Simulation summary

| formula | symmetry | case | theory | remark | result | experimental value |
|---|---|---|---|---|---|---|
| monoclinic Bi2Si2O7 | C2/m, monoclinic | - | DFT-PBEsol | - | calculated minimum direct energy gap 2.36 eV | - |
| B31 NiSi | - | - | DFT-r2SCAN | - | E_f -0.47 eV per atom | formation enthalpy -86.3 kJ/mol |
| monoclinic TiMo3Co3NiSi4 | Pm, monoclinic | - | DFT-r2SCAN | - | shear modulus μ 154 GPa; E-modulus 386 GPa | - |
| trigonal YO | P-3m1, trigonal | - | DFT-r2SCAN | - | net spin moment 0.00 μB per atom | - |
| Cs2AgCuTeS | P2/m | - | HSE06+D3 | - | E_f -0.72 eV per atom | - |
| triclinic CaMgMo6S8 | P1, triclinic | - | r2SCAN+rVV10 | - | crystal density 5.09 g/cc; decomposition energy (negative if stable) 14 meV per atom; E_coh 5.12 eV per atom | - |
| tetragonal Ca4Sb2Te | I-42d, tetragonal | - | r2SCAN+rVV10 | - | net spin moment 0.00 μB per atom | - |
| TbLu3Fe4Si8 | Pm | - | DFT-r2SCAN | - | decomposition energy (negative if stable) 23 meV per atom; electronic density of states at the Fermi level N(E_F) 0.45 per eV per atom | - |
| Hf2TiN3 | P-3m1 | - | DFT-r2SCAN | - | E_f -1.88 eV per atom | - |
| orthorhombic ordered ZrSe0.5S1.5 | Imm2, orthorhombic | - | DFT-HSE06 | - | calculated minimum direct energy gap 0.87 eV | - |
| monoclinic Sr2FeScO5 | P2_1/c, monoclinic | - | r2SCAN+U | - | E_f -2.98 eV per atom | - |
| tetragonal Nb5Re2Os | I4/mmm, tetragonal | - | DFT-r2SCAN | - | shear modulus μ 116 GPa; E-modulus 301 GPa | - |
| Mn2Fe2NiBi4 | C2/m | - | DFT-r2SCAN | - | E_f 0.14 eV per atom | - |
| SrAl2Te4 | I422 | - | DFT-HSE06 | - | calculated minimum direct energy gap 2.33 eV | - |
| triclinic LiBa2Mg2Al5N8 | P-1, triclinic | - | DFT-HSE06 | - | calculated VBM–CBM gap 3.30 eV | - |
| trigonal PtSbSe2S2 | P3m1, trigonal | - | r2SCAN+rVV10 | - | atomic volume 22.5 Å³/atom | - |
| Ca2Al6O11 | Pnnm | (001) surface | DFT-r2SCAN | may be polar | surface energy γ 1.77 J/m^2 | - |
| orthorhombic Sc2ZrGe5Se | Pmmn, orthorhombic | - | DFT-r2SCAN | - | crystal density 6.14 g/cc; E_coh 4.74 eV per atom; electronic density of states at the Fermi level N(E_F) 0.302 per eV per atom | - |
| Ti4WC4N | P63/mmc | - | DFT-r2SCAN | - | shear modulus μ 216 GPa; E-modulus 522 GPa | - |
| monoclinic Ca3ZnGe3 | C2/m, monoclinic | - | DFT-r2SCAN | - | atomic volume 22.8 Å³/atom | - |
| Co12Zn3GaN3 | R-3m | - | DFT-r2SCAN | - | net spin moment 0.76 μB per atom | - |
| monoclinic MgNiIr5CdB2 | P2/m, monoclinic | (100)-oriented surface, slab: large | DFT-r2SCAN | - | H2O adsorption energy (r2SCAN) -0.89 eV; NH3 adsorption energy (r2SCAN) -1.38 eV; adsorption energy of H2O relative to that of NH3 at the r²SCAN level 0.49 eV | - |
| orthorhombic AcRhSi3 | Cmmm, orthorhombic | (110)-oriented surface | DFT-r2SCAN | - | WF 3.00 eV | - |
| rhombohedral LiDyO2 | R-3m, rhombohedral | - | r2SCAN+rVV10 | - | atomic volume 12.1 Å³/atom | LiDyO2 (P21/c): volume 13.18 Å³/atom (diffraction) |